We ran DFT-PBEsol on ScCd3 (Fm-3m) (P = 3 GPa) and found that its V/N is 19.5 Å³/atom. Experimentally, ScCd3 (P63/mmc) at ambient pressure has a volume of 21.05 Å³/atom (diffraction).

We ran HSE06@PBE on Pb6SeTe5 (C2/m) and found that its calculated lowest direct band-gap energy E_dir is 1.076 eV.

When W3TaSi8 (Immm) is calculated with PET-OMat-S (machine-learned potential), the V/N is 13.9 Å³/atom.

We ran DFT-PBE on Zn2TiSnO6 (C2/m) and found that its V/N is 12.6 Å³/atom.